First-principles data

Bi₂Ge₃O₉ [P6₃/m], Sr atom occupying a Bi lattice site (SrBi), 1 out of 4; r²SCAN; lattice constant a: 6.921 Å; lattice constant c: 10.16 Å; mean distance from the doped site to its 3 nearest neighbours: 2.511 Å; change in volume per atom: 0.403 %
ZrNbAlC [P-6m2]; SevenNet-l3i5 (machine-learned potential); energy of formation: -0.62 eV/atom
AuSn [P4/mmm], (110) facet, film thickness 9.7 Å; WC (remark: doubtful); density of states within about 0.2 eV of the Fermi level: 0.405 states/eV per atom
LaAuZnAs₂ [P3m1], (11-20) facet, film thickness 6.5 Å; vdW-DF2 (remark: doubtful: it includes the strain energy of another functional's geometry); surface energy: 0.59 J/m2
ScHfP₂ [R-3m], (10-10) facet, film thickness 10.6 Å; vdW-DF2; work function: 3.97 eV
chalcopyrite zinc tin diphosphide, Y atom occupying a Sn lattice site (YSn), 1 out of 8; r²SCAN (remark: doubtful: it includes the strain energy of another functional's geometry); substitution energy: -0.76 eV
K₂PbSn₂Se₄ [C2/m], (010) facet, film thickness 8.3 Å; GGA-PBEsol; electron affinity: 2.73 eV
Cu₂CdGeSSe₃ [P1], Na atom occupying a Cd lattice site (NaCd), 1 out of 5; GGA-PBEsol; substitution energy: -0.46 eV
Fe₃Sn [P6₃/mmc]; MACE-MPA-0 (machine-learned potential); volume: 14.2 Å³/atom; vs measured: volume 13.98 Å³/atom (diffraction)
Sn₃TeSe₈ [R-3m], two-dimensional structure, N = 2 layers; r²SCAN; ionization energy: 5.74 eV
anhydrous magnesium oxalate (MgC₂O₄) [P2₁/c]; HSE; computed widest gap near the Fermi level: 5.416 eV; computed gap between filled and empty levels: 5.416 eV
TiTaW₆ [P4/mmm], Pb atom occupying a Ta lattice site (PbTa), 1 out of 4; HSE; density of states within about 0.4 eV of the Fermi level: 0.474 states/eV per atom
ordered SnS₁.₂₅Se₀.₂₅Te₀.₅ [Pm], Br atom occupying a S lattice site (BrS) (site 5 of 5), 1 out of 10; optPBE-vdW (remark: doubtful: it includes the strain energy of another functional's geometry); substitution energy: -0.40 eV
ordered CsSrP₀.₅As₀.₅ [P4mm], neutral vacancy on the Cs sublattice (VCs) (next to 1 P), 24-site supercell; GGA-PBEsol (remark: doubtful: the moment doesn't fit the electron count, so bands are partly filled on this k-mesh); computed widest gap near the Fermi level: 1.144 eV; computed gap between filled and empty levels: 0.000 eV
Ba2Ag4SnGe3 [P-4m2], neutral Sn vacancy, 40-atom cell, from the pure elements; rVV10 (remark: doubtful: it includes the strain energy of another functional's geometry); defect formation energy: 0.89 eV
La₂TaN₃O [Immm], (100) facet, film thickness 5.9 Å; GGA-PBEsol; ionization energy: 2.84 eV
Au₄Al [I4/m]; HISS; density of states within about 0.4 eV of the Fermi level: 0.222 states/eV per atom
chalcopyrite zinc tin diarsenide [I-42d], Au atom occupying a Zn lattice site (AuZn), 1 out of 8; rev-vdW-DF2 (remark: doubtful: it includes the strain energy of another functional's geometry); substitution energy: 1.00 eV
MgMnPd6 [I4mm]; PBEsol+DMFT; largest lasting moment of a d shell in the paramagnet: 4.106 μB; largest instantaneous moment of a d shell: 4.186 μB
BaGa₂Ge₂ [P-3m1]; GGA-PBEsol; energy of formation: -0.35 eV/atom
SrAuBiSe₃ [P2₁/m], (110) facet, film thickness 10.8 Å; HSE; ionization energy: 5.01 eV
ordered In₀.₅Al₀.₅P₀.₅Sb₀.₅ [Cm], neutral vacancy on the Al sublattice (VAl) (site 3 of 4), 32-site supercell; r²SCAN; mean outward shift of the defect site's first shell of neighbours: -0.494 Å; largest shift of a host atom: 2.211 Å
CaMgCu [P-62m], (10-10) facet, film thickness 13.0 Å; HSE (remark: doubtful); density of states within about 0.2 eV of the Fermi level: 0.537 states/eV per atom
La2ScRh4Ge3 [C222], Sb substituting for Ge (8-fold site), 1 in 9; HSE (remark: doubtful: it includes the strain energy of another functional's geometry); substitution energy: -0.49 eV
Ti₂Ta₂C₃ [P-1]; r²SCAN; density of states within about 0.4 eV of the Fermi level: 0.329 states/eV per atom
AgBS₂, (100) thin film, ≈13-Å-thick layer with the outermost S substituted by Te, indices in the ordered crystal's lattice basis; GGA-PBEsol; ionization energy: 5.14 eV
Ca₂PdH₄ [I4/mmm], Rh atom occupying a Pd lattice site (RhPd), 1 out of 5; PBEsol+DMFT; largest lasting moment of a d shell in the paramagnet: 0.366 μB; largest instantaneous moment of a d shell: 1.033 μB
Tl₂MnSnTe₄ [I-42m], (100) facet, film thickness 4.2 Å; HSE (remark: not the ground state); computed band gap: 1.14 eV
Cd4MnSe4Te [I-4], As substituting for Te, 1 in 4; HSE06+SOC; computed widest gap near the Fermi level: 1.029 eV; net spin moment of the cell: 18.99 μB; largest spin moment on one atom: 4.453 μB; largest orbital moment on one atom, in size: 0.087 μB
ordered HfSe₁.₂₅Te₀.₇₅ [P3m1]; r²SCAN+D3(BJ); lattice constant a: 3.824 Å; lattice constant c: 25.73 Å
TiRu₂Pt₂Al₃ [P4mm]; GGA-PBEsol (remark: without LO-TO splitting); top optical phonon: 422 cm-1
ScZrZn2 [P4/mmm], (110) surface, 4.6 Å film; r²SCAN; density of states within about 0.2 eV of the Fermi level: 1.391 states/eV per atom